| formula | symmetry | case | measured | method | volume [A^3/atom] |
|---|---|---|---|---|---|
| trigonal ordered Na0.5Li0.5Te0.25Se0.75 | No. 156 | - | - | PET-MAD-S 1.6 (machine-learned potential) | 23.7 |
| 51R-carborundum | - | - | volume = 10.34 Å³/atom (51-layer polytype, diffraction) | PET-MAD-S 1.6 (machine-learned potential) | 10.4 |
| monoclinic NaMnO2 (sodium manganese(III) oxide) | No. 13 | under biaxial strain of -1.6% in the (010) plane | unstrained NaMnO2 (C2/m): volume = 10.70 Å³/atom (diffraction) | SevenNet-l3i5+D3(BJ) (machine-learned potential) | 10.8 |
| rhombohedral Al2B2N3As | No. 160 | - | - | PBE+D3(BJ) | 10.2 |
| hexagonal TaC (tantalum(IV) carbide) | No. 194 | under an applied pressure of 3 GPa | TaC (Fm-3m) at ambient pressure: volume = 11.04 Å³/atom (diffraction) | PBE | 13.1 |
| rhombohedral ordered Hf0.5Ti0.5Se2 | No. 166 | under an applied pressure of 6 GPa | - | r2SCAN | 19.5 |
| monoclinic ordered Si1.5Ge0.5C | No. 9 | under biaxial strain of +2.4% in the (001) plane | - | CHGNet 0.3.0 (machine-learned potential) | 13.5 |
| monoclinic Ga2AlSb3 | No. 6 | -1% [001] uniaxial strain | - | PET-OMat-S (machine-learned potential) | 29.9 |
| Tl5Sb4Bi | Cm | - | - | LDA | 36.5 |
| hexagonal Li6CSe | No. 187 | - | - | PBEsol | 13.0 |
| GeCTe4 | C2 | - | - | PBE | 35.6 |
| Mg2TiGeO6 | R3 | -1.6% biaxial strain in the (0001) plane | - | MACE-MPA-0 (machine-learned potential) | 10.1 |
| tetragonal TlAsGe2N4 | No. 82 | - | - | PBEsol | 13.8 |
| orthorhombic ordered In0.5Al0.5As0.5Sb0.5 | No. 25 | - | - | PBE | 29.4 |
| Ru3Ir | P-6m2 | - | - | PBEsol | 13.5 |
| tetragonal ordered W0.75Mo0.25O3 | No. 107 | under an applied pressure of 12 GPa | - | PBEsol | 13.1 |
| cubic Be4AgZn | No. 216 | - | - | PET-OMat-S (machine-learned potential) | 10.4 |
| orthorhombic Fe2HfSi2 | No. 57 | under biaxial strain of -3% in the (100) plane | - | PBE | 12.6 |
| ZrWS4 | Pc | - | - | r2SCAN | 19.3 |
| rhombohedral NaYAsBr | No. 160 | under biaxial strain of +1% in the (0001) plane | - | LDA | 25.6 |
| rhombohedral Na2BiSbO6 | No. 146 | - | - | PBE | 13.0 |
| triclinic NaNbOH3 | No. 2 | - | - | PBE | 11.9 |
| FeGeO3 | C2/c | -1.5% biaxial strain in the (001) plane | unstrained FeGeO3 (C2/c): volume = 11.36 Å³/atom (diffraction) | PBE | 11.8 |
| FeNi2 | I4/mmm | - | - | EAM (force field) | 11.1 |